Measurements on CdF2 (Fm-3m) find a formation enthalpy of -700 kJ/mol (298 K, thermochemical tables). According to vdW-DF2, fluorite CdF2 (space group Fm-3m) has a formation energy per atom of -2.41 eV/atom. At the AM05 level, SrFe2As2 (Sr-122) (space group I4/mmm) (remark: the same as without the splitting, since it is a metal in AM05) shows an ω_max(Γ) with LO-TO splitting of 328 cm⁻¹. In experiments on SnSe (Pnma), the formation enthalpy is -83.27 kJ/mol, or -0.4315 eV/atom (298 K, Knudsen effusion mass spectrometry). According to revPBE+D3, alpha-tin selenide has a formation energy per atom of -0.47 eV/atom. At the revPBE+D3 level, rubidium copper titanium sulfide (Rb2Cu2TiS4) (space group P42/mcm) shows a formation energy per atom of -1.04 eV/atom. In the lab, CaTiO3 (Pnma) shows a volume of 11.18 Å³/atom (298 K, diffraction). According to BLYP, cubic CaTiO3 (space group Pm-3m) has a mean atomic volume of 12.0 Å^3/atom. As measured, CsSc(SeO3)2 (Pnma) has a volume of 17.12 Å³/atom (298 K, diffraction). According to r²SCAN, CsSc(SeO3)2 (space group Pnma) has a mean atomic volume of 17.4 Å^3/atom. When K2SO4 (Pnma) is measured, a = 7.429, b = 5.73, c = 10.01 Å (100 K, diffraction, on the paper's own axes). According to r²SCAN, orthorhombic potassium sulfate has a lattice parameter a of 7.460 Å, a lattice constant b of 5.739 Å and a lattice constant c of 10.038 Å. According to BEEF-vdW, L12 FeNi3 (space group Pm-3m) has an incompressibility of 180 GPa. At the r²SCAN level, half-Heusler yttrium platinum antimonide shows a formation energy per atom of -1.37 eV/atom. Experiment gives Cu2NiSn (alloy, Fm-3m) a formation enthalpy of -56.39 kJ/mol (298 K, tin solution drop calorimetry). According to LDA, Cu2NiSn (space group Fm-3m) has a formation energy per atom of 0.03 eV/atom. Measurements on AuSe (C2/m) find a formation enthalpy of -0.04333 eV/atom (powder, 298.15 K, EMF of solid-state galvanic cells). According to r2SCAN0, AuSe (gold monoselenide) (space group C2/m) has a formation energy per atom of -0.16 eV/atom. In the lab, Co2SiO4 (Pnma) shows a shear modulus of 62 GPa (olivine, single crystal, 298 K, Hill average of single-crystal constants, resonance) and a Poisson's ratio of 0.316 (olivine, single crystal, 298 K, Hill average of single-crystal constants, resonance). According to GGA-PBEsol, Co2SiO4 (space group Pnma) has a G_iso of 54.2 GPa, a Young's modulus (isotropic average) of 145 GPa, an isotropic transverse contraction ratio of 0.337, an elastic stiffness c11 of 178 GPa, an elastic stiffness c12 of 97.9 GPa and an elastic stiffness c13 of 132 GPa.